| formula | space group | system | functional | remark | result | observed |
|---|---|---|---|---|---|---|
| Co | Fm-3m | - | DFT-LDA | doubtful | atomic volume 9.6 Å3/atom | volume = 11.17 Å³/atom (diffraction) |
| ordered Hf0.5Ti0.5O2 | C2 | -1% biaxial strain parallel to (001) | GGA-PBEsol | - | calculated bandgap 2.46 eV | Hf0.5Ti0.5O2 (orthorhombic, Pbcn): optical gap = 3.42 eV (film, annealed, indirect allowed transition, XPS Hf:Ti 0.38:0.62, optical absorption) |
| rock-salt PbSe | Fm-3m | -1.6% biaxial strain parallel to (001) | r²SCAN | - | lowest zone-center optical phonon frequency (negative if imaginary) 26.63 cm⁻¹ | - |
| CsRbSn2Cl6 | P4/mmm | - | GGA-PBEsol | - | lattice constant a 5.495 Å; c 11.00 Å; ρ_calc 3.342 g/cm^3; average nearest-neighbor distance 2.970 Å | - |
| RuNiAl3 | I4mm | -1% biaxial strain parallel to (110) | GGA-PBE | - | atomic volume 13.2 Å3/atom | - |
| ordered Si0.5Ge0.125Sn0.375 | Cm | +2% uniaxial deformation along [100] | r²SCAN | - | electronic density of states near the Fermi level (within about 0.2 eV) 0.016 states/eV per atom; strain energy 3.463 meV/atom; uniaxial tensile stress (negative in compression) 2.198 GPa | - |
| GeYSbTe4 | - | nanosheet | r²SCAN | doubtful | electron affinity χ 3.56 eV | - |
| Na4CrFe3O8 | P-1 | - | PBE+U | - | formation energy -1.93 eV/atom | - |
| Cs2AgBiF6 | Fm-3m | - | DFT-LDA | - | m_e* 0.72 m_e | - |
| FeB | Pnma | +2% biaxial strain parallel to (010) | GGA-PBEsol | doubtful | strain energy 7.682 meV/atom | - |
| NbTi2Mo3N6 | P3m1 | pressurized to 2.5 GPa | MACE-MPA-0 (machine-learned potential) | - | atomic volume 10.1 Å3/atom | - |
| Ge2Ga2Te5 | P-3m1 | -0.8% biaxial strain parallel to (0001) | rev-vdW-DF2 | - | lattice constant a 4.098 Å; c 16.66 Å; ρ_calc 6.326 g/cm^3; average nearest-neighbor distance 2.834 Å; distance from germanium to the closest atom in its first coordination shell 2.896 Å; maximum first-shell Ge–neighbour separation r_max 2.969 Å | - |